Calculated properties

| Crystal | Space group | Case | Method | Result | lab value |
|---|---|---|---|---|---|
| TiNbMoAl | P4mm | - | optB88-vdW | density of states within about 0.2 eV of the Fermi level 0.472 states/eV per atom; mean Fermi velocity 3.134 10⁵ m/s | - |
| PdAu2In | Fm-3m | - | HSE06 | density of states within about 0.2 eV of the Fermi level 0.275 states/eV per atom; mean Fermi velocity 13.96 10⁵ m/s; energy relative to the P4/mmm structure 60.16 meV/atom | - |
| TaNb3AsN3 | Pmm2 | - | LAK | density of states within about 0.2 eV of the Fermi level 0.388 states/eV per atom | - |
| nickel copper telluride NiCuTe | F-43m, no. 216 | -2% equibiaxial strain in (001) | r2SCAN+SOC | density of states within about 0.2 eV of the Fermi level 0.510 states/eV per atom; mean Fermi velocity 5.851 10⁵ m/s; energy relative to the unstrained cell 3.425 meV/atom; mean in-plane stress, positive in tension -1.464 GPa | - |
| CoIrSi4 | R-3m | - | HSE06 | density of states within about 0.2 eV of the Fermi level 0.251 states/eV per atom | - |
| tantalum vanadium carbide TaV₂C₂ | Immm, no. 71 | - | vdW-DF3-opt2 | density of states within about 0.2 eV of the Fermi level 0.502 states/eV per atom | - |
| Ti₃Ge₅As | C2, no. 5 | - | LDA | density of states within about 0.2 eV of the Fermi level 0.359 states/eV per atom | - |
| TiPt₂Se₄Te₂ | P-3m1, no. 164 | - | rVV10 | density of states within about 0.2 eV of the Fermi level 0.404 states/eV per atom; spin polarisation near the Fermi level 50.46 %; shear modulus (Hill average) 25.22 GPa; Young's modulus (Hill average) 64.46 GPa; elastic constant C11 120.7 GPa; elastic constant C12 40.92 GPa | - |
| Ti-Ni compound TiNi₅ | Cmmm, no. 65 | - | LDA | density of states within about 0.2 eV of the Fermi level 0.982 states/eV per atom | - |
| VHf₂S₃Se₃ | P3m1, no. 156 | - | rVV10+SOC | density of states within about 0.2 eV of the Fermi level 0.244 states/eV per atom; largest spin moment on one atom 1.233 μB; largest orbital moment on one atom, in size 0.017 μB | - |
| tungsten cobalt boride WCo₂B₄ | Immm, no. 71 | - | r2SCAN+rVV10 | density of states within about 0.2 eV of the Fermi level 0.224 states/eV per atom | - |
| lithium iridium bismuth oxide LiIrBi₂O₆ | R3, no. 146 | -3.6% biaxial (11-20) strain at constant perpendicular cell length | LAK | density of states within about 0.2 eV of the Fermi level 0.457 states/eV per atom | - |
| W-Ru-Al compound WRu₃Al₂ | P4/mmm, no. 123 | +2% equibiaxial strain in (100) | r²SCAN | density of states within about 0.2 eV of the Fermi level 0.482 states/eV per atom; mean in-plane stress, positive in tension 7.522 GPa | - |
| Ag (elemental silver) | Fm-3m, no. 225 | +1.5% equibiaxial strain in (110) | LDA | density of states within about 0.2 eV of the Fermi level 0.258 states/eV per atom; mean Fermi velocity 14.30 10⁵ m/s; Drude plasma energy (mean over directions) 9.307 eV; resistivity times mean free path, ρλ (mean over directions) 8.235 10⁻¹⁶ Ω m²; energy relative to the unstrained cell 4.305 meV/atom; mean in-plane stress, positive in tension 2.981 GPa | unstrained Ag (Fm-3m): plasma energy 9.01 eV (from infrared optical properties) |
| IrCo₂GeSi₂ | P4mm, no. 99 | - | MS-PBEl | density of states within about 0.2 eV of the Fermi level 0.632 states/eV per atom | - |
| TaO (tantalum monoxide) | P4/nmm, no. 129 | - | MN12-SX | density of states within about 0.2 eV of the Fermi level 0.501 states/eV per atom; mean Fermi velocity 5.170 10⁵ m/s | - |